Calculated properties

optB86b-vdW predicts that PoSe3 (P2_1/m) has a density of 6.52 g/cm³, an energy above competing phases of 124 meV/atom and a states at Fermi level of 0.02 per eV per atom.
r2SCAN+U with independent particles and r2SCAN+U's gap, where absorption reaches 1 per μm predicts that Fe4O5 (Cmcm) has a photon energy at which absorption reaches 1 per μm of 1.29 eV.
r²SCAN gives the (114) surface plane of Ni4TiHf3Ge4 (I-42m) (no spin) (remark: may be polar) a surface energy of 2.46 J/m².
Boltzmann equation in the hybrid HSE06 predicts that chalcopyrite BeSiAs2 (temperature: 300) has a mean lattice thermal conductivity at 300 K by the Boltzmann equation in HSE06 of 138.20 W/(m K), a lattice thermal conductivity in its worst direction at 300 K by the Boltzmann equation in HSE06 of 137.21 W/(m K), a ratio of the best direction's lattice thermal conductivity to the worst's at 300 K by the Boltzmann equation in HSE06 of 1.02, a mean width of the phonons, as a share of their frequency, at 300 K by the Boltzmann equation in HSE06 of 0.19 % and a share of the lattice thermal conductivity that is tunnelling between modes at 300 K by the Boltzmann equation in HSE06 of 0.35 %.
r2SCAN+rVV10 gives the (010) surface plane of AgTe (Pbca) a surface energy of 0.40 J/m².
r²SCAN predicts that Re6Cu3LiTe3Se6S2 (R-3c) has an energy of formation of -0.40 eV per atom.
r²SCAN gives Nb2TaTi (Fm-3m) a bulk modulus of 155 GPa.
HSE06 predicts that TaLiO2 (P6_3/mmc) has a calculated least direct gap of 2.71 eV and a calculated band gap with spin-orbit coupling of 2.47 eV.
r²SCAN gives Sn3Nb2Zr3 (P6_3/mcm) a bulk modulus of 128 GPa.
r²SCAN gives Ni3N (P6322) a density of 8.22 g/cm³, an energy above competing phases of 31 meV/atom, a cohesive energy of 4.66 eV/atom and a states at Fermi level of 0.53 per eV per atom. In experiments on Ni3N (hexagonal, P6322), the density is 7.66 g/cm³.
HSE06 gives NiPS3 (C2/m) a calculated least direct gap of 3.00 eV. When it is measured, the optical gap is 1.8 eV (roughly, the onset of absorption above weak d–d peaks, between 10 and 400 K, by spectroscopic ellipsometry, on a single crystal).
r²SCAN predicts that Hf2YCaN4 (Imma) has a density of 8.74 g/cm³, an energy above competing phases of -4 meV/atom, a cohesive energy of 6.66 eV/atom and a states at Fermi level of 0.14 per eV per atom.